DFT (LDA) gives InScO$_3$ (P3m1, #156) a density ρ of 6.083 g/cc, a mean NN distance of 2.098 angstrom, an a of 3.346 angstrom, a c-axis length of 5.849 angstrom and a mean distance d$_{avg}$ of the 8 nearest atoms from the In site of 2.392 angstrom.
DFT-PBEsol predicts that Co$_2$P (dicobalt phosphide) (Fm$\bar{3}$m, #225) (+0.75% biaxial strain in the (001) plane) has a density ρ of 7.394 g/cc, a mean NN distance of 2.214 angstrom, a shortest P–X distance (X in the first shell) of 2.214 angstrom, a distance from phosphorus to the furthest atom in its first coordination sphere of 2.214 angstrom and a (001) out-of-plane strain of -0.428 %. In experiments on unstrained Co2P (Pnma), the density is 7.55 g/cm³ (theoretical density).
DFT-PBE predicts that Ag2CoBi (Fm-3m) has a density ρ of 10.36 g/cc, a mean NN distance of 2.931 angstrom, an a of 6.769 angstrom and a mean distance d$_{avg}$ of the 8 nearest atoms from the Bi site of 2.931 angstrom.
PBE+D3(BJ) predicts that AsPN$_2$Cl$_4$ (Cm, #8) has a density ρ of 2.404 g/cc, a mean NN distance of 1.860 angstrom, an a of 6.661 angstrom, a lattice parameter b of 11.49 angstrom, a c-axis length of 4.975 angstrom and a lattice parameter β (conventional cell) of 90.36 deg.
rev-vdW-DF2 predicts that rock-salt gallium telluride (Fm$\bar{3}$m, #225) has a density ρ of 6.433 g/cc, a mean NN distance of 2.942 angstrom, an a of 5.884 angstrom and a minimum Ga–neighbor distance d$_{min}$ of 2.942 angstrom. Measurements on GaTe (monoclinic, C2/m) find a density of 5.44 g/cm³.
DFT-PBE predicts that ZrO$_2$ (zirconia) (P4$_2$/nmc, #137) has a density ρ of 5.905 g/cc, a mean NN distance of 2.080 angstrom, an a of 3.623 angstrom and a mean distance d$_{avg}$ of the 4 nearest atoms from the Zr site of 2.080 angstrom. As measured, it has a density of 6.1 g/cm³ (tetragonal, high-temperature form) and a = 3.596, c = 5.177 Å (diffraction).
DFT-PBE gives Si3N2P2 (Pm) a density ρ of 3.020 g/cc, a mean NN distance of 1.945 angstrom, an a of 7.538 angstrom, a lattice parameter b of 3.116 angstrom, a c-axis length of 8.541 angstrom and a lattice parameter β (conventional cell) of 107.2 deg.
DFT-PBEsol gives MgSiP$_2$ (magnesium silicon phosphide) (R$\bar{3}$m, #166) a density ρ of 2.897 g/cc, a mean NN distance of 2.480 angstrom, an a of 3.483 angstrom, a c-axis length of 18.71 angstrom and a mean distance d$_{avg}$ of the 6 nearest atoms from the P site of 2.551 angstrom. In the lab, MgSiP2 (chalcopyrite, I-42d) shows a density of 2.296 g/cm³ (X-ray).